Simulation summary

- hexagonal ZnTe (space group P63mc): DFT (LDA) elastic constant C33 111.2 GPa, elastic constant C44 20.80 GPa, Poisson's ratio (Hill average) 0.304, longitudinal speed of sound in a polycrystal 3.905 km/s, transverse speed of sound in a polycrystal 2.073 km/s, elastic Debye temperature 229.9 K [lab value: ZnTe (F-43m): Poisson's ratio 0.3, longitudinal speed of sound 3.8 km/s (298 K), Debye temperature 219.3 K (calorimetric, extrapolated to 0 K)]
- HfSiC2 (space group P-4m2): LAK elastic constant C33 299.2 GPa, elastic constant C44 43.96 GPa, Poisson's ratio (Hill average) 0.342, longitudinal speed of sound in a polycrystal 5.919 km/s, transverse speed of sound in a polycrystal 2.900 km/s, elastic Debye temperature 409.6 K
- TiTaMoAl (space group P4mm): DFT-PBEsol elastic constant C33 235.1 GPa, elastic constant C44 85.24 GPa, Drude plasma energy (mean over directions) 3.154 eV, Drude plasma energy (in the basal plane) 3.107 eV, Drude plasma energy (along c) 3.245 eV, resistivity times mean free path, ρλ (mean over directions) 20.76 10⁻¹⁶ Ω m²
- O3-NaRhO2: DFT-PBEsol elastic constant C33 163.2 GPa, elastic constant C44 56.27 GPa, Poisson's ratio (Hill average) 0.272, longitudinal speed of sound in a polycrystal 6.034 km/s, transverse speed of sound in a polycrystal 3.377 km/s, elastic Debye temperature 507.7 K
- alpha-KHF2 (space group I4/mcm): DFT-PBEsol elastic constant C33 48.61 GPa, elastic constant C44 11.19 GPa, Poisson's ratio (Hill average) 0.280, longitudinal speed of sound in a polycrystal 4.489 km/s, transverse speed of sound in a polycrystal 2.480 km/s, elastic Debye temperature 347.5 K
- D022 TaGa3, cell parameters taken from TaAl3: DFT-PBEsol elastic constant C33 267.9 GPa, elastic constant C44 77.55 GPa, Drude plasma energy (along c) 2.473 eV, resistivity times mean free path, ρλ (mean over directions) 31.88 10⁻¹⁶ Ω m², resistivity times mean free path, ρλ (along c) 33.84 10⁻¹⁶ Ω m², Poisson's ratio (Hill average) 0.241
- GaAlN2 (space group R-3m): DFT-PBEsol elastic constant C33 588.1 GPa, elastic constant C44 147.7 GPa, Poisson's ratio (Hill average) 0.210, longitudinal speed of sound in a polycrystal 9.122 km/s, transverse speed of sound in a polycrystal 5.525 km/s, elastic Debye temperature 878.4 K
- NaZnP (space group P4/nmm): DFT-PBEsol elastic constant C33 80.31 GPa, elastic constant C44 26.56 GPa, Poisson's ratio (Hill average) 0.255, longitudinal speed of sound in a polycrystal 4.942 km/s, transverse speed of sound in a polycrystal 2.835 km/s, elastic Debye temperature 355.6 K
- hcp Ti: DFT-PBEsol elastic constant C33 198.2 GPa, elastic constant C44 41.46 GPa, Poisson's ratio (Hill average) 0.332, longitudinal speed of sound in a polycrystal 6.122 km/s, transverse speed of sound in a polycrystal 3.070 km/s, elastic Debye temperature 401.3 K [lab value: C33 181 GPa (hcp), C44 46.7 GPa (hcp), Poisson's ratio 0.33 (hcp), longitudinal speed of sound 5.99 km/s (298 K), transverse speed of sound 3.12 km/s, Debye temperature 415 K (α, A3)]
- CdZnSe2 (space group R3m): DFT-PBEsol elastic constant C33 102.6 GPa, elastic constant C44 17.59 GPa, Poisson's ratio (Hill average) 0.341, longitudinal speed of sound in a polycrystal 3.900 km/s, transverse speed of sound in a polycrystal 1.914 km/s, elastic Debye temperature 218.2 K
- rhombohedral GeTe: DFT-PBEsol elastic constant C33 56.40 GPa, elastic constant C44 41.11 GPa, Poisson's ratio (Hill average) 0.199, longitudinal speed of sound in a polycrystal 3.731 km/s, transverse speed of sound in a polycrystal 2.288 km/s, elastic Debye temperature 253.2 K [lab value: Poisson's ratio 0.27 (resonant ultrasound spectroscopy at room temperature), longitudinal speed of sound 3.384 km/s (rhombohedral, ceramic, 300 K, ultrasonic flaw detector), transverse speed of sound 1.8 km/s (polycrystal, resonant ultrasound spectroscopy), Debye temperature 215.3 K (rhombohedral, ceramic, 300 K, from elastic constants, derived from ultrasonic sound velocities)]
- hcp Mg (space group P63/mmc), at 2 GPa: DFT-PBE elastic constant C33 79.87 GPa, elastic constant C44 20.72 GPa, Poisson's ratio (Hill average) 0.285, longitudinal speed of sound in a polycrystal 6.302 km/s, transverse speed of sound in a polycrystal 3.458 km/s, elastic Debye temperature 410.7 K [lab value: Mg (P63/mmc): Poisson's ratio 0.291 (293 K, isotropic aggregate); Mg (P63/mmc) at ambient pressure: longitudinal speed of sound 5.8 km/s, transverse speed of sound 3 km/s, Debye temperature 326 K (above 30 K); Mg (hcp, P63/mmc) at ambient pressure: C33 62 GPa (298 K), C44 16.8 GPa (single crystal, 298 K)]
- wurtzite CdS (space group P63mc): DFT-PBEsol elastic constant C33 94.94 GPa, elastic constant C44 15.08 GPa, Poisson's ratio (Hill average) 0.371, longitudinal speed of sound in a polycrystal 4.176 km/s, transverse speed of sound in a polycrystal 1.890 km/s, elastic Debye temperature 217.8 K [lab value: C33 93.61 GPa (hexagonal, single crystal, 298 K), C44 15 GPa (wurtzite, 300 K), Poisson's ratio 0.38, longitudinal speed of sound 4.47 km/s, transverse speed of sound 1.79 km/s, Debye temperature 215 K (hexagonal)]
- RuNiSi4 (space group P4/mmm): DFT-r2SCAN elastic constant C33 233.6 GPa, elastic constant C44 81.71 GPa, Drude plasma energy (mean over directions) 5.250 eV, Drude plasma energy (in the basal plane) 5.546 eV, Drude plasma energy (along c) 4.602 eV, resistivity times mean free path, ρλ (mean over directions) 12.87 10⁻¹⁶ Ω m²
- MgZnO2 (space group R3m), +1.5% isotropic strain within the (0001) plane: DFT-PBEsol elastic constant C33 201.3 GPa, elastic constant C44 39.29 GPa, energy relative to the unstrained cell 3.447 meV/atom, mean in-plane stress, positive in tension 3.685 GPa, Poisson's ratio (Hill average) 0.340, longitudinal speed of sound in a polycrystal 6.552 km/s
- TiMo5Pt2 (space group P-4m2): DFT-PBEsol elastic constant C33 454.3 GPa, elastic constant C44 71.92 GPa, Poisson's ratio (Hill average) 0.336, longitudinal speed of sound in a polycrystal 5.643 km/s, transverse speed of sound in a polycrystal 2.802 km/s, elastic Debye temperature 377.5 K
- VN (space group P-6m2), cell parameters taken from TaN: DFT-PBE elastic constant C33 404.2 GPa, elastic constant C44 97.10 GPa, Poisson's ratio (Hill average) 0.052, longitudinal speed of sound in a polycrystal 7.092 km/s, transverse speed of sound in a polycrystal 4.877 km/s, elastic Debye temperature 712.0 K [lab value: VN (Fm-3m): Poisson's ratio 0.256 (film, VRH average of measured elastic constants); unstrained VN (NaCl type, Fm-3m): Debye temperature 527 K (298 K, diffraction, X-ray Debye-Waller factors)]
- Ga3P2As (space group I-4m2): DFT-PBEsol elastic constant C33 125.1 GPa, elastic constant C44 62.51 GPa, Poisson's ratio (Hill average) 0.241, Vickers hardness (empirical estimate) 7.487 GPa, longitudinal speed of sound in a polycrystal 5.638 km/s, transverse speed of sound in a polycrystal 3.292 km/s
- Ta2VNbC2 (space group P3m1): DFT-r2SCAN elastic constant C33 474.3 GPa, elastic constant C44 104.6 GPa, Poisson's ratio (Hill average) 0.278, longitudinal speed of sound in a polycrystal 6.162 km/s, transverse speed of sound in a polycrystal 3.417 km/s, elastic Debye temperature 479.8 K
- NaLaO2 (space group R-3m): DFT-PBEsol elastic constant C33 76.70 GPa, elastic constant C44 24.06 GPa, Poisson's ratio (Hill average) 0.282, longitudinal speed of sound in a polycrystal 4.803 km/s, transverse speed of sound in a polycrystal 2.648 km/s, elastic Debye temperature 349.5 K
- TiMoC (space group I-4m2): DFT-PBEsol elastic constant C33 274.9 GPa, elastic constant C44 93.88 GPa, Drude plasma energy (mean over directions) 3.150 eV, Drude plasma energy (in the basal plane) 3.232 eV, Drude plasma energy (along c) 2.978 eV, resistivity times mean free path, ρλ (mean over directions) 14.77 10⁻¹⁶ Ω m²
- SrGaSnH (space group P3m1), +4.5% [0001] uniaxial strain: DFT-PBEsol elastic constant C33 48.13 GPa, elastic constant C44 26.24 GPa, energy relative to the unstrained cell 6.067 meV/atom, uniaxial stress, positive in tension 2.040 GPa, Poisson's ratio (Hill average) 0.197, longitudinal speed of sound in a polycrystal 3.905 km/s
- InGaN2 (space group P-4m2), -1.2% [001] uniaxial strain: DFT-PBEsol elastic constant C33 213.9 GPa, elastic constant C44 105.1 GPa, energy relative to the unstrained cell 0.775 meV/atom, Poisson's ratio (Hill average) 0.304, longitudinal speed of sound in a polycrystal 6.235 km/s, transverse speed of sound in a polycrystal 3.311 km/s
- ZrNbMoC2 (space group R3m): DFT-PBEsol elastic constant C33 423.7 GPa, elastic constant C44 98.76 GPa, Drude plasma energy (mean over directions) 3.861 eV, Drude plasma energy (in the basal plane) 3.927 eV, Drude plasma energy (along c) 3.726 eV, resistivity times mean free path, ρλ (mean over directions) 17.65 10⁻¹⁶ Ω m²